DFT results

With Boltzmann transport at a constant relaxation time (r2SCAN's bands fitted to HSE06's, with spin-orbit coupling), we obtain for hexagonal GeSb2Te4 [R-3m, No. 166] (temperature: 600, bands: hse06, doping: 19) a S (p = 10¹⁹ cm⁻³, T = 600 K, constant τ) of 282 μV K⁻¹, a hole conductivity effective mass at 600 K and a carrier concentration of 10¹⁹ cm⁻³ of 0.20 m_0, a complexity factor at 600 K under 10¹⁹ cm⁻³ hole doping of 3.7, a p-type power factor maximised over carrier concentration at 600 K for a 10 fs scattering time of 39.1 μW/(cm K²), a doping-optimized p-type power factor along the most favorable axis at 600 K for a 10 fs scattering time of 40.9 μW/(cm K²) and a p-type PF_best/PF_worst at 600 K and the optimal doping for the best axis of 1.1. Calculations on Zn3Be2S5 [P2_1, No. 4] with HSE yield a calculated direct gap E_g^dir of 4.39 eV, a density ρ of 3.56 g cm⁻³ and a formation energy ΔE_cp relative to the most competing phases of 21 meV/atom. Calculations on ZnBeGe2N4 [I-4] with r2SCAN, of the electrons alone, at long wavelengths yield a birefringence of 0.030 and a refractive index n of 2.300. With r²SCAN, we obtain for CsCl-type ScCo an E_form of -0.29 eV per atom. With r²SCAN, we obtain for the (100) surface of P2O5 [P41212] an E_vac − E_VBM of 9.82 eV. With r2SCAN+rVV10, we obtain for a (110)-oriented NbNOF6 surface [P4_2cm, No. 101] a surface energy σ of 0.20 J/m². With r2SCAN+rVV10, we obtain for MgBeTeS [R3m, No. 160] (temperature: 300) a max. principal κ_L (300 K, BTE, r2SCAN) of 31.65 W/(m K), a Tr(κ_L)/3 of the isotopically pure material at room temperature (BTE, r2SCAN functional) of 29.39 W/(m K), a four-phonon contribution to the total scattering rate of heat-carrying phonons at room temperature (BTE, r2SCAN) of 8.0 %, a mean free path above which phonons carry half of the heat at room temperature (Boltzmann transport, r²SCAN) of 113.5 nm, a κ_lat along the a axis at room temperature from the phonon Boltzmann equation in r2SCAN of 31.65 W/(m K) and a r2SCAN lattice thermal conductivity κ_L in the b direction at room temperature from the phonon Boltzmann equation of 31.65 W/(m K). With r2SCAN+rVV10, we obtain for PbYMn2Te8 [P4mm] an E_form of -0.58 eV per atom. Calculations on a (201)-oriented FeGa surface [P4/mmm, No. 123] with r²SCAN yield a work function φ of 4.24 eV. With r2SCAN+rVV10, we obtain for BeTa4Se4S4 [F-43m] an E_form of -0.99 eV per atom. With r²SCAN, we obtain for PdCu3Al8 [Pm-3m] a net spin moment of 0.00 Bohr magnetons per atom. Calculations on NaBeB3O6 [Pna2_1, No. 33] with r²SCAN yield an E_form of -2.62 eV per atom. With r²SCAN, we obtain for TiSiSe [P4/nmm] (no spin) an E_form of -0.94 eV per atom. With r²SCAN, we obtain for MgGa3 [Pm-3m, No. 221] a root-mean-square band velocity at E_F of 13.97 10⁵ m/s, an ω_p (E ∥ a) of 9.71 eV, an unscreened plasma frequency along b of 9.71 eV and an ω_p,c of 9.71 eV. Calculations on HfSi2O3N2 [Pbam, No. 55] with r²SCAN yield a density ρ of 5.43 g cm⁻³, a formation energy ΔE_cp relative to the most competing phases of 175 meV/atom and a cohesive energy E_c of 6.62 eV per atom. Calculations on a (01-11)-oriented Ac2O2S surface [P-3m1, No. 164] with r²SCAN yield an E_vac − E_VBM of 4.79 eV. With r2SCAN, Reuss's bound at 300 K, we obtain for LiZn3 [Pnma, No. 62] a r2SCAN Reuss-averaged bulk modulus at room temperature of 57.2 GPa. With r²SCAN, we obtain for PmCu2BS4 [I-42m, No. 121] a density ρ of 5.05 g cm⁻³ and a formation energy ΔE_cp relative to the most competing phases of 24 meV/atom. Calculations on TlAgPa2N4 [P-3m1, No. 164] with r²SCAN yield a bulk modulus K of 117 GPa. Calculations on BaTiO(TeO3)2 [Ama2, No. 40] with r2SCAN+rVV10 yield an E_form of -2.19 eV per atom. Calculations on CsTlCu2Ge2Se6 [P4cc, No. 103] with HSE yield a calculated direct gap E_g^dir of 2.26 eV, a density ρ of 4.99 g cm⁻³ and a formation energy ΔE_cp relative to the most competing phases of 43 meV/atom. Calculations on K2SbAsS4 [Pc, No. 7] (temperature: 600, bands: hse06, doping: 21) with Boltzmann transport at a constant relaxation time (r2SCAN's bands fitted to HSE06's, with spin-orbit coupling) yield a thermoelectric power for 10²¹ holes/cm³ at 600 K assuming a constant relaxation time of 130 μV K⁻¹, a hole conductivity effective mass at p = 10²¹ cm⁻³ and 600 K of 3.23 m_0, a p-type Fermi surface complexity factor N_v*K* (10²¹ cm⁻³, 600 K) of 0.7, a p-type power factor maximised over carrier concentration at 600 K for a 10 fs scattering time of 14.8 μW/(cm K²), a doping-optimized p-type power factor along the most favorable axis at 600 K for a 10 fs scattering time of 42.8 μW/(cm K²) and a p-type PF_best/PF_worst at 600 K and the optimal doping for the best axis of 81.9. With HSE, we obtain for titanite (CaTiSiO5) [C2/c, No. 15] a net spin moment of 0.00 Bohr magnetons per atom. Calculations on a (111)-oriented Tl2Ag2HgZn3As4Se12 surface [P1, No. 1] with r²SCAN yield a surface energy σ of 0.25 J/m². With r²SCAN, we obtain for SrHfTi2O7 [I-4m2, No. 119] an atomic volume of 12.2 Å^3/atom. Calculations on a (121)-oriented CdZnGe2As4 surface [I-4, No. 82] with r2SCAN+rVV10 yield a surface energy σ of 0.84 J/m². Calculations on AlNbO3 [P-6m2, No. 187] with r²SCAN yield an E_form of -2.93 eV per atom. With r²SCAN, we obtain for Zr10Rh9CuSn2Bi8 [P-4] a bulk modulus K of 130 GPa. With r2SCAN, from the optical spectrum, we obtain for MnPtSi [F-43m, No. 216] an intraband plasma energy ħω_p of 5.83 eV. With Boltzmann equation in PET-MAD, on a structure that the potential relaxed and DFT didn't, we obtain for hafnon (HfSiO4) (temperature: 300) an average lattice thermal conductivity at room temperature from the Boltzmann transport equation with a machine-learned potential of 21.33 W/(m K), a maximum directional lattice thermal conductivity κ_lat at room temperature (BTE with MLIP force constants) of 26.62 W/(m K), a κ_L along the lowest-κ direction at room temperature (MLIP, BTE) of 18.69 W/(m K), a MLIP-based Boltzmann-transport lattice thermal conductivity anisotropy (highest/lowest direction) at room temperature of 1.42, a Tr(κ_L)/3 of the isotope-pure crystal at room temperature from the phonon Boltzmann equation with an ML interatomic potential of 21.50 W/(m K) and an average phonon linewidth as a percentage of frequency at room temperature from a BTE calculation with a machine learning potential (MLP) of 0.95 %. As measured, it has a thermal conductivity of 13.3 W/(m K) (polycrystal, 97.6% dense, 303 K, laser flash and hot disk). Calculations on SOF2 [Pmn2_1, No. 31] with BSE on r2SCAN yield a S K-edge XLD of 1.79 Mb and an E_CBM − E_peak for the first S K-edge XANES peak (BSE) of 6.9 eV. With r²SCAN, we obtain for BaThO3 [Pnma, No. 62] an E_form of -3.63 eV per atom.